Computed values

PET-OMat-S (machine-learned potential) predicts that IrPtGe$_2$ [No. 31] (under an applied pressure of 12 GPa) has a volume of 15 Å³/atom.
SevenNet-l3i5 (machine-learned potential) predicts that ScYTa$_2$O$_8$ [No. 5] has a volume of 12 Å³/atom.
DFT-PBEsol predicts that MnFe$_3$Ni$_3$Co [No. 25] (under an applied pressure of 9 GPa) has a volume of 10 Å³/atom.
optB88-vdW predicts that CdI2-type HfS$_2$ has a volume of 22 Å³/atom.
MEAM (force field) gives 10H-SiC [No. 156] (biaxial ε$_∥$ = +2.4%, (0001) plane) a volume of 11 Å³/atom. Experimentally, unstrained SiC (P3m1) has a volume of 10.34 Å³/atom (diffraction).
PET-OMAD-S (machine-learned potential) gives Mg$_6$LuSc [No. 187] a volume of 23 Å³/atom.
r²SCAN+rVV10 gives Ga$_2$PAs [No. 31] a volume of 21 Å³/atom.
DFT-PBEsol gives PbTiTa$_2$Se$_8$ [No. 8] a volume of 27 Å³/atom.
DFT-PBEsol gives K$_2$PdC$_2$ [No. 164] (biaxial ε$_∥$ = -0.75%, (10$\bar{1}$0) plane) a volume of 23 Å³/atom.
SevenNet-0 (machine-learned potential) predicts that Cd$_2$HfZrO$_6$ [No. 225] has a volume of 14 Å³/atom.
DFT-PBEsol gives Hf$_2$TiNiSi$_4$ [No. 6] a volume of 15 Å³/atom.
rigid-ion Morse (force field) predicts that GeSi$_3$O$_8$ [No. 12] has a volume of 9 Å³/atom.
PET-OMat-S (machine-learned potential) gives Hf3Nb4 [Fmm2] (-1.5% uniaxial strain along [010]) a volume of 20 Å³/atom.
DFT-PBE predicts that NaCrTeS$_4$ [No. 10] (ε_[010] = -4.5%, uniaxial) has a volume of 23 Å³/atom.
SevenNet-l3i5 (machine-learned potential) predicts that Ti$_2$Fe$_4$SnC [No. 123] (under an applied pressure of 5 GPa) (remark: doubtful: it relaxed to a cell whose proportions differ from the given one's by over 8%) has a volume of 12 Å³/atom.
PET-OMAD-S (machine-learned potential) gives In$_2$Ga$_2$AlSb$_5$ [No. 21] a volume of 31 Å³/atom.
DFT-PBEsol predicts that ZrTi$_2$PdSi$_4$ [No. 6] (biaxial ε$_∥$ = +0.5%, (010) plane) has a volume of 15 Å³/atom.
MACE-MPA-0 (machine-learned potential) gives Nb$_4$TaN$_5$ [No. 166] a volume of 11 Å³/atom.
PET-OMat-S (machine-learned potential) gives MnS [No. 194] (ε_[0001] = -1.2%, uniaxial) a volume of 15 Å³/atom. Measurements on unstrained MnS (F-43m) find a volume of 21.95 Å³/atom (diffraction).
GFN1-xTB (tight binding) gives Ga$_2$AlAs$_3$ [No. 44] a volume of 23 Å³/atom.
PET-OMAD-S (machine-learned potential) predicts that CsSbF$_6$ [No. 148] has a volume of 19 Å³/atom. Experiment gives it a volume of 18.62 Å³/atom (diffraction).
DFT-PBE predicts that W$_6$Co$_{16}$Ge$_6$Si [No. 225] has a volume of 12 Å³/atom.
DFT-PBEsol predicts that InGaPSb [Pmm2] (+1% biaxial strain in the (001) plane) has a volume of 27 Å³/atom.
DFT-PBE gives hexagonal close-packed Pb a volume of 32 Å³/atom. Experiment gives Pb (P63/mmc) a volume of 29.31 Å³/atom (diffraction).